Simulation summary

formula, space group, case, theory, remark, volume per atom [Å^3/atom], measured
In4AlP4Sb, "Imm2, #44", -, LAK, -, 27, -
Ba3ZnAs2O, "P4/mmm, #123", -, PBEsol, -, 32, -
Ba2Mo2NO5, P4/mmm, -, r2SCAN+rVV10, -, 13, -
CuAl2-type Cr2B, -, -, MACE-MPA-0 (machine-learned potential), -, 9, volume 9.67 Å³/atom (diffraction)
Ni8B3C, "P422, #89", -, r2SCAN, -, 8, -
Cu6Sn, R-3m, -, r2SCAN, -, 13, -
Ca6Ga2O, "Fm-3m, #225", -, HISS, -, 26, -
LaNiO6Br, "P312, #149", -, CHGNet 0.3.0 (machine-learned potential), not the ground state, 13, -
C6H16CoN10O8, "P-1, #2", (001) in-plane biaxial strain of +1.2%, HSE06+D3, -, 9, "unstrained C6H16CoN10O8 (P-1): volume 8.76 Å³/atom (193 K, diffraction)"
PbO2, "Pnma, #62", under uniaxial strain of +3% in the [010] direction, PBEsol, -, 14, unstrained PbO2 (P42/mnm): volume 13.88 Å³/atom (diffraction)
SrLaFeSnO6, "Pc, #7", -, r2SCAN, not the ground state, 13, -
Ba2NiPtRu2Ge4, "P-4m2, #115", -, PBEsol, -, 20, -
Ga8Te3Se5, "P3m1, #156", (0001) in-plane biaxial strain of +4.5%, r2SCAN+D3(BJ), -, 28, -
PuTe, Pm-3m, -, SevenNet-l3i5 (machine-learned potential), -, 28, PuTe (Fm-3m): volume 29.09 Å³/atom (diffraction)
Co3Si, "P6_3/mmc, #194", under uniaxial strain of +3% in the [1-100] direction, r2SCAN, -, 10, -
ZrAu2Al, "P6_3/mmc, #194", -, MACE-MPA-0 (machine-learned potential), -, 19, -
NiPtAl12, "P-1, #2", -, r2SCAN+rVV10, -, 15, -
Cu4P6N12O, "I-43m, #217", -, PBEsol, -, 11, -
PtTe, "P4_2/m, #84", -, PBEsol, -, 24, PtTe (P63/mmc): volume 19.93 Å³/atom (diffraction)
AgAuNiSn, P3m1, at 2.5 GPa, MACE-MPA-0 (machine-learned potential), -, 18, -
MgSc2Fe, "P4/mmm, #123", (001) in-plane biaxial strain of -2%, AM05, -, 19, -
NbMoB2, Amm2, -, PBEsol, -, 11, -
NaSbS2, "C2/m, #12", (001) in-plane biaxial strain of -1.5%, r2SCAN, -, 23, unstrained NaSbS2 (P-1): volume 23.95 Å³/atom (diffraction)
MgHg2ZnTe4, "Pmm2, #25", under uniaxial strain of -1% in the [001] direction, PBEsol, -, 32, -